SnSi₂ (11-20) in P3m1, 6.2-Å-thick slab passivated with hydrogen | r2SCAN+rVV10 | EA: 3.24 eV
SnSb₂Te₄ in R-3m, nanosheet, number of layers: 1 | DFT (LDA) | EA: 4.46 eV
BiSbSe₂Te in R3m, nanosheet, 3 ML | DFT-PBEsol | EA: 4.83 eV
ZrSi₃O₈ (010) in Cmmm, d_slab = 9.5 Å | DFT-PBE | EA: 4.31 eV
SnGeN₂ (010) in Ima2, d_slab = 11.5 Å | DFT-PBEsol | EA: 3.90 eV
GaPSe4 in I-4, (100) surface, 6.0 Å film | revPBE | EA: 3.76 eV
wurtzite ZnO in P63mc, (10-10) surface, 8.4 Å film | DFT-PBEsol | EA: 4.82 eV; vs measured: electron affinity 4.6 eV ((10-10) face)
3C-SiC (110) in F-43m, 9.3-Å-thick slab passivated with hydrogen | DFT-PBEsol | EA: 3.18 eV
WSSe in Cm, sheet, 2 layers | r2SCAN+D3(BJ) (remark: doubtful) | EA: 3.87 eV
Sb2Te3 in R-3m, sheet, 3 layers | DFT (LDA) | EA: 4.59 eV
α-SnO in P4/nmm, sheet, 2 layers | DFT (LDA) | EA: 3.72 eV; vs measured: SnO (P4/nmm): electron affinity 3.8 eV (printed film about 4 nm thick, UPS)
rock-salt PbTe in Fm-3m, (001) surface, 12.9 Å film | HSE06@PBE | EA: 3.33 eV; vs measured: PbTe (Fm-3m): electron affinity 4.6 eV